Calculated properties

Crystal & Space group & System & Method & Remark & Maximum zone-center phonon frequency (no LO-TO splitting) [1/cm] & expt. \\
\hline
CsNa2SbO4 & I-42m & - & r2SCAN meta-GGA & without LO-TO splitting & 717 & - \\
Pb5S4Se & I4/mmm & - & DFT (PBEsol) & without LO-TO splitting & 218 & - \\
rhombohedral Na₂MgSnBr₆ & R3 & - & r2SCAN meta-GGA & without LO-TO splitting & 208 & - \\
cubic lithium antimonide & - & under +2.4% shear between [110] and [001] & HSE06 hybrid DFT & without LO-TO splitting & 357 & - \\
orthorhombic PtRh₂Ga & Cmmm & - & DFT (PBEsol) & without LO-TO splitting & 250 & - \\
monoclinic barium indate & P2₁/c & same cell size and shape as Ba₂Bi₂O₅ & MACE-MPA-0+D3(BJ) (machine-learned potential) & without LO-TO splitting & 587 & - \\
rhombohedral indium monoselenide & - & under +4.5% shear between [11̄00] and [0001] & PET-OMAD-S+D3(BJ) (machine-learned potential) & without LO-TO splitting & 228 & unstrained InSe (gamma (layered), R3m): highest zone-centre phonon = 227 cm⁻¹ (Raman) \\
trigonal Cs₃RbNa₂Sb₂ & P3m1 & - & r2SCAN meta-GGA & without LO-TO splitting & 131 & - \\
hexagonal BaZnGa & P6̄m2 & - & SevenNet-l3i5 (machine-learned potential) & without LO-TO splitting & 108 & - \\
Ca2Mg2AsS2Cl & Imm2 & on the lattice of Ca2Mg2AsSe2Cl & DFT (PBEsol) & without LO-TO splitting & 275 & - \\
monoclinic In₂AlGaN₃Sb & Cm & same cell size and shape as In₂AlGaN₃As & PET-MAD-S 1.6 (machine-learned potential) & without LO-TO splitting & 683 & - \\
trigonal NbMo₂SiC₄ & P3m1 & - & SevenNet-l3i5 (machine-learned potential) & doubtful: it relaxed to a cell whose proportions differ from the given one's by over 8%; without LO-TO splitting & 825 & - \\
orthorhombic Ga₅AlN₆ & Pmm2 & - & r2SCAN meta-GGA & without LO-TO splitting & 752 & - \\
hexagonal Pd₃Al & P6₃/mmc & - & DFT (PBEsol) & without LO-TO splitting & 259 & - \\
TaNb3Mo4 & Pmmm & +0.8% uniaxial strain along [010] & r2SCAN meta-GGA & without LO-TO splitting & 253 & - \\
ZrTe & P-6m2 & +1.5% uniaxial strain along [11-20], other dimensions held & WC & without LO-TO splitting & 202 & - \\